Simulation summary

Crystal	Space group	System	Method	Remark	Result	lab value
AlGa5Co6	Cmmm, no. 65	-	r²SCAN	-	lattice constant a 4.017 Å; lattice constant b 12.05 Å; lattice constant c 5.681 Å	-
In4PdY5	P4/mmm, no. 123	(101) surface, slab thickness = 13.8 Å	r²SCAN	-	density of states within about 0.2 eV of the Fermi level 0.740 states/eV per atom	-
SrZrCu10	Pmmm	neutral Cu vacancy (site 4 of 5), 24-atom cell, from the pure elements	r²SCAN	-	formation energy 0.86 eV	-
Zn3Rh2Y	P6/mmm, no. 191	-	PBEsol	-	density of states within about 0.4 eV of the Fermi level 0.641 states/eV per atom	-
4H-metallic silver	P6_3/mmc, no. 194	(10-11) surface, slab thickness = 11.4 Å	rVV10	-	work function 4.67 eV	Ag (Fm-3m): work function = 4.26 eV (pure bulk)
Zn2Pt2Ti	C2/m, no. 12	(001) surface, slab thickness = 8.8 Å	BEEF-vdW	doubtful: it includes the strain energy of another functional's geometry	surface energy 1.21 J/m²	-
Ga5InTeSe5	-	neutral gallium monovacancy (site 4 of 5) in a sheet, supercell of 36 atoms	r²SCAN	-	net spin moment of the cell 1 μB; largest spin moment on one atom 0.170 μB	-
Ni9Sc2Ba	R-3m, no. 166	lutetium-for-scandium substitution, 25% Lu substitution	PBEsol	-	density of states within about 0.4 eV of the Fermi level 1.076 states/eV per atom; spin polarisation near the Fermi level -7.36 %; largest spin moment on one atom 0.105 μB	-
Al2AgZr2	P4/mbm, no. 127	neutral silver antisite on the aluminum site, supercell of 40 atoms	optB88-vdW	-	density of states within about 0.4 eV of the Fermi level 0.556 states/eV per atom	-
Cs3KHf4Te8	R3m	-	HSE06	-	formation energy -0.99 eV per atom	-
CoZnSn	Ama2	(100) surface, 10.3 Å film	TM	-	work function 4.51 eV	-
CoYbCsS3	Cmcm, no. 63	neutral sulfur monovacancy (next to 2 Co), supercell of 36 atoms	HSE06	4f moments left out	net spin moment of the cell 12 μB; largest spin moment on one atom 2.334 μB	-
K3H2Cl	P-3m1, no. 164	-	HSE06	-	bulk modulus 14 GPa	-
Al3B5P5As3	P3m1	Se substituting for P (site 1 of 5), 1 in 15	r²SCAN	doubtful: the cells may differ in a second way, such as a distortion that only some of them made, so their differences needn't come from the stated change	substitution energy 1.40 eV	-
GaCu3Y2Ge4	P-4m2, no. 115	neutral germanium monovacancy (site 2 of 3), supercell of 30 atoms	r²SCAN	-	density of states within about 0.4 eV of the Fermi level 0.238 states/eV per atom	-
ordered In0.5Al0.5S	Pnma, no. 62	neutral aluminum antisite on the indium site, relative to the pure elements, supercell of 32 atoms	rVV10	-	formation energy 0.63 eV	-
V2RbCsN4	F-43m, no. 216	-	vdW-DF-cx	-	shear modulus (Hill average) 41.45 GPa; Young's modulus (Hill average) 110.7 GPa; highest zone-centre vibration of the computed cell 1056 cm⁻¹; Poisson's ratio (Hill average) 0.335; longitudinal speed of sound in a polycrystal 6.173 km/s; transverse speed of sound in a polycrystal 3.076 km/s	-
Al2NiSr	Cmcm, no. 63	-	r²SCAN	-	formation energy -0.45 eV per atom	-
In4GaAs5	I-4	(100) surface, 14.2 Å film	HISS	-	calculated band gap 1.44 eV	In0.8Ga0.2As (alloy, zinc blende, F-43m): band gap = 0.51 eV (film, 300 K, photoluminescence)
K2CuO2	I4/mmm	-	SevenNet-0 (machine-learned potential)	-	shear modulus (Hill average) 13.09 GPa; Young's modulus (Hill average) 34.41 GPa; elastic constant C11 41.28 GPa; elastic constant C12 19.65 GPa; elastic constant C13 20.96 GPa; elastic constant C33 87.84 GPa	-
Pd2Nb	I4/mmm, no. 139	(110) surface, slab thickness = 11.8 Å	LDA	-	density of states within about 0.2 eV of the Fermi level 0.788 states/eV per atom	-
Ag3Pd4Te	I4/mmm, no. 139	neutral silver antisite on the tellurium site, relative to the pure elements, supercell of 32 atoms	r²SCAN	-	formation energy 0.28 eV	-
Mo2VC2	R-3m, no. 166	(11-20) surface, slab thickness = 7.4 Å	HSE06	-	work function 4.03 eV	-
Al3NiRh2TiHf2	Amm2, no. 38	-	vdW-DF	-	density of states within about 0.4 eV of the Fermi level 0.520 states/eV per atom	-
Hf3TaSe8	P-3m1	neutral Ta-on-Hf antisite (site 1 of 2), 36-atom cell	rVV10	-	density of states within about 0.4 eV of the Fermi level 0.342 states/eV per atom	-
IrCs2FCl5	I4mm, no. 107	(100) surface, slab thickness = 7.1 Å	r²SCAN	-	net magnetic moment 0.11 μB per atom	-
ZnN6	C2, no. 5	thallium-for-zinc substitution, site fraction 1/4	SCAN+rVV10	-	net spin moment of the cell 0.999 μB; largest spin moment on one atom 0.235 μB	-
Au2Rb5KBr4	C2/m, no. 12	-	r²SCAN	-	formation energy -1.47 eV per atom	-
MoW3V3	P-1, no. 2	(010) surface, slab thickness = 12.6 Å	LDA	-	density of states within about 0.2 eV of the Fermi level 0.897 states/eV per atom	-
ordered Cd0.2Zn0.8O	I-4, no. 82	-	r²SCAN	-	lattice constant a 7.352 Å; lattice constant c 4.685 Å; density 5.954 g/cm³; mean distance to the nearest neighbour 1.998 Å; mean distance from Zn to its 4 nearest neighbours 1.979 Å	-
Ba2H2BrCl3	Pm	-	PBEsol	-	mean electronic relative permittivity 3.247; long-wavelength refractive index (mean over directions) 1.802	-
InGeGaTe3	Fmm2	-	LDA	-	density of states within about 0.4 eV of the Fermi level 0.373 states/eV per atom	-